First-principles data

formula; symmetry; system; method; remark; result; experiment
Li2SnGeS4; Cm; -; DFT-HSE06; -; "calculated width of the largest electronic gap close to E_F 2.679 eV; calculated highest occupied to lowest unoccupied eigenvalue gap 2.679 eV"; -
H3CuZnO3Cl; P21/m; neutral H interstitial, 36-atom cell; DFT-HSE06; doubtful; calculated width of the largest electronic gap close to E_F 1.242 eV; -
triclinic Sc₆Al₂PO₁₁; P1; far pair; r2SCAN+rVV10; -; "calculated width of the largest electronic gap close to E_F 2.167 eV; calculated highest occupied to lowest unoccupied eigenvalue gap 2.167 eV"; -
IrN2; P21/c; P substituting for N (site 1 of 2), 1 in 32; DFT-HSE06; -; "calculated width of the largest electronic gap close to E_F 0.950 eV; calculated highest occupied to lowest unoccupied eigenvalue gap 0.950 eV"; -
monoclinic Rb₂K₂RhO₄; C2/m; iron substituting for rhodium (Fe_Rh), 1 in 4; r2SCAN0; -; "calculated width of the largest electronic gap close to E_F 3.607 eV; calculated highest occupied to lowest unoccupied eigenvalue gap 3.607 eV; net magnetic moment of the simulation cell (spin only) 13 μ_B; maximum local spin moment 3.237 μ_B"; -
α-PbO2-type GeO2; Pbcn; Ta substituting for Ge, 25% Ta; DFT-HSE06; -; "calculated width of the largest electronic gap close to E_F 3.994 eV; calculated highest occupied to lowest unoccupied eigenvalue gap 0.000 eV"; undoped GeO2 (rutile, P42/mnm): band gap 4.68 eV (10 K, optical absorption)
orthorhombic ordered In₀.₃₇₅Ga₀.₃₇₅Al₀.₂₅N; C222; cadmium substituting for aluminum (Cd_Al), 1 in 4; DFT-PBEsol; -; "calculated width of the largest electronic gap close to E_F 0.789 eV; calculated highest occupied to lowest unoccupied eigenvalue gap 0.000 eV"; -
cubic antiperovskite Rb₃AuO; -; -; HISS+SOC; -; "calculated width of the largest electronic gap close to E_F 1.392 eV; calculated highest occupied to lowest unoccupied eigenvalue gap 1.392 eV"; -
monoclinic Cs₂Al₂P₂S; C2/m; -; r2SCAN+rVV10; -; "calculated width of the largest electronic gap close to E_F 2.113 eV; calculated highest occupied to lowest unoccupied eigenvalue gap 2.113 eV"; -
trigonal MgHgZnS₃; P3m1; neutral magnesium self-interstitial (Mgᵢ), 48-atom cell; MS-PBEl; -; "calculated width of the largest electronic gap close to E_F 0.341 eV; calculated highest occupied to lowest unoccupied eigenvalue gap 0.341 eV"; -
tetragonal MgBeSi₂P₄; I4̄; -; GW (G0W0@r2SCAN); -; "calculated width of the largest electronic gap close to E_F 2.067 eV; calculated highest occupied to lowest unoccupied eigenvalue gap 2.067 eV"; -
monoclinic In₃GaAl₂As₆; Cm; neutral aluminum-site vacancy (V_Al) (site 1 of 2), 36-atom cell; DFT-PBEsol; doubtful: the moment doesn't fit the electron count, so bands are partly filled on this k-mesh; "calculated width of the largest electronic gap close to E_F 0.322 eV; calculated highest occupied to lowest unoccupied eigenvalue gap 0.000 eV"; -